Task: estimate the r²SCAN result for Sc3GaN4 in Cmmm (remark: without LO-TO splitting).
Answer: highest optical phonon frequency at Γ 681 cm-1

Task: estimate the HSE result for Pt2Au in I4/mmm.
Answer: average volume per atom 15.9 Å³ per atom

Q: What does SOGGA give for Hf2Se3Te in P3m1?
A: The DOS near E_F (about ±0.2 eV) is 0.200 states/eV per atom.

Q: What does HSE give for Mg6Al2N in Fm-3m?
A: The average volume per atom is 18.2 Å³ per atom.

Q: What does HSE give for ScRh3B2 in P6/mmm (fixed YRh3B2 cell)?
A: The calculated band gap is 0.00 eV.

Task: estimate the Stillinger-Weber (force field) result for CdHg5Te6 in P3m1 (uniaxially strained by -1.6% along [0001]) (remark: without LO-TO splitting).
Answer: highest optical phonon frequency at Γ 199 cm-1

Task: estimate the HSE result for Hg3MgS2Se2 in Cmm2.
Answer: average volume per atom 26.9 Å³ per atom

Q: What does PET-OMat-S (machine-learned potential) give for MgRuPd2 in P4/mmm (remark: without LO-TO splitting)?
A: The highest optical phonon frequency at Γ is 289 cm-1.

Task: estimate the PET-OMAD-S (machine-learned potential) result for Sr2HgGe in Fm-3m (remark: without LO-TO splitting).
Answer: highest optical phonon frequency at Γ 121 cm-1

Q: What does PET-OMAD-S (machine-learned potential) give for MgAl2GeN4 in I-42m (remark: without LO-TO splitting)?
A: The highest optical phonon frequency at Γ is 706 cm-1.

Q: What does GGA-PBEsol give for normal spinel Mg2TiO4 in Fd-3m?
A: The average volume per atom is 10.5 Å³ per atom.

Q: What does AM05 give for inverse perovskite Sr3PbO ((110) biaxial strain, ε = -2%) (remark: without LO-TO splitting)?
A: The highest optical phonon frequency at Γ is 280 cm-1.

Task: estimate the r²SCAN+D3(BJ) result for 3R-MoSSe (P = 2 GPa) (remark: without LO-TO splitting).
Answer: highest optical phonon frequency at Γ 447 cm-1
In the lab, MoSSe (Janus 2H-type monolayer, P3m1) shows a highest zone-centre phonon of 441 cm⁻¹ (monolayer, 298 K, Raman).

Q: What does LDA (VWN) give for LiTl in Pm-3m?
A: The DOS near E_F (about ±0.2 eV) is 0.336 states/eV per atom and the avg. Fermi velocity v_F is 13.14 10⁵ m/s.

Q: What does WC give for NbCu3 in Pm-3m?
A: The average volume per atom is 13.3 Å³ per atom.

Task: estimate the r²SCAN+rVV10 result for HfScB4 in P6/mmm ((2,2) superlattice).
Answer: average volume per atom 9.9 Å³ per atom

Q: What does r²SCAN give for SnSiGe2 in Pm?
A: The DOS near E_F (about ±0.2 eV) is 0.018 states/eV per atom.

Task: estimate the PET-OMat-S (machine-learned potential) result for Cd4HgS4Te in Imm2 ((001) biaxial strain, ε = -2%).
Answer: strain energy 3.164 meV per atom and direction-averaged in-plane stress σ_ip (positive for tension) -0.903 GPa

Task: estimate the GGA-PBEsol result for V5Mo3 in Cmmm.
Answer: lowest q = 0 optical phonon frequency ν_opt (minus sign if imaginary) 152.9 cm-1, λ_e-ph 0.549 and mean free path l_e of conduction electrons at 300 K 5.053 nm

Task: estimate the revTPSS result for MoRh2Zn in I4/mmm.
Answer: average volume per atom 13.8 Å³ per atom

Q: What does HSE give for PbFCl-type ZrOS?
A: The calculated band gap is 1.62 eV.

Task: estimate the GGA-PBEsol result for Sn3Pb3S2Se4 in C2.
Answer: average volume per atom 26.4 Å³ per atom

Q: What does r²SCAN+SOC give for RbWF6 in R-3 (fixed RbCrF6 cell) (remark: doubtful: the cells may be in different spin or electronic states, so their differences needn't come from the stated change)?
A: The DOS near E_F (about ±0.2 eV) is 1.328 states/eV per atom.

Q: What does PET-MAD-S 1.6 (machine-learned potential) give for Cu2AlBSe4 in I-4 (uniaxially strained by +1.5% along [001])?
A: The strain energy is 0.845 meV per atom and the tension-positive uniaxial stress is 0.952 GPa.